Calculated properties

* In₅GaP₄Sb₂ (Cm), (001) plane strained biaxially by +0.8%: HSE06 calculated Eg^dir 0.459 eV
* KSnAs (P6₃mc), (101̄0) plane strained biaxially by +1%: GW (G0W0@PBEsol) calculated Eg^dir 0.505 eV
* IrAuS₄ (P2/m): PBEsol calculated Eg^dir 0.849 eV
* ordered SnS₀.₇₅Se₀.₂₅ (Amm2): r2SCAN+rVV10 calculated Eg^dir 0.752 eV [measured: SnS0.75Se0.25 (alloy, orthorhombic, Pnma): smallest direct gap 1.2 eV (film, UV-Vis transmission)]